Calculated properties

Crystal & Space group & Theory & Remark & Result & experiment \\
\hline
SbTeI & P3m1 & the Wannier-Mott model (on r2SCAN's masses and permittivity) & - & exciton Bohr radius (Wannier-Mott model) 17.6 Å; excitonic binding energy E$_{B}$ from the Mott–Wannier model 0.033 eV & - \\
AlLiI$_{4}$ & Pmn2$_{1}$ & r2SCAN+rVV10 & - & cell volume per atom 36 Å³/atom & - \\
WS$_{4}$ & Cm & DFT-HSE06 & - & theoretical E$_{g}$^dir 1.89 eV & - \\
NH4Na2I3 & I-42m & r2SCAN+rVV10 & - & cell volume per atom 23 Å³/atom & - \\
PbCl2 & Fm-3m & r2SCAN+rVV10 & - & cell volume per atom 28 Å³/atom & PbCl2 (Pnma): volume 25.91 Å³/atom (diffraction) \\
Sn$_{3}$Hg$_{3}$K$_{4}$F$_{18}$ & P-3 & r2SCAN+rVV10 & - & density 5.19 g/cm3; cohesive energy 3.75 eV/atom & - \\
CeIr2 & Fd-3m & DFT-r2SCAN & the magnetic order is undecided & max. atomic moment 0.36 μB; J$_{s}$ 0.08 T; absolute value of the spin polarization at E$_{F}$ 4 %; energy of the lowest non-ferromagnetic order relative to the ferromagnetic state 3 meV per magnetic atom & - \\
Zr$_{2}$O$_{2}$TeS & P4mm & DFT-r2SCAN & - & theoretical E$_{g}$^dir 0.80 eV & - \\
ZrCdBi$_{2}$O$_{6}$ & R3 & DFT-HSE06 & - & magnetization M 0.0 Bohr magnetons per atom & - \\
CuH & P63mc & DFT-r2SCAN & - & theoretical bandgap energy 0.8 eV & - \\
Sn$_{3}$Cd$_{3}$La$_{2}$O$_{12}$ & P1 & DFT-r2SCAN & - & CBM effective mass 0.31 m0 & - \\
WLi$_{3}$O$_{3}$N & R3m & DFT-r2SCAN & - & ΔH$_{f}$ -2.0 eV/atom & - \\
AlPbI$_{5}$ & I-4 & r2SCAN+rVV10 & - & density 4.98 g/cm3; E$_{hull}$ (compound itself excluded from the hull) 36 meV atom⁻¹; cohesive energy 2.72 eV/atom & - \\
Li2PO2N & Cmc21 & r2SCAN+rVV10 & without LO-TO splitting & highest-frequency Γ mode without LO–TO splitting 1109 1/cm & - \\
MgLa$_{2}$Si$_{2}$Te$_{2}$ & R3m & DFT-r2SCAN & - & density 5.49 g/cm3; E$_{hull}$ (compound itself excluded from the hull) 15 meV atom⁻¹; cohesive energy 4.50 eV/atom; density of states at the Fermi level 0.28 per eV per atom & - \\
K2PdH4F8 & P-1 & r2SCAN+rVV10 & - & ΔH$_{f}$ -2.0 eV/atom & - \\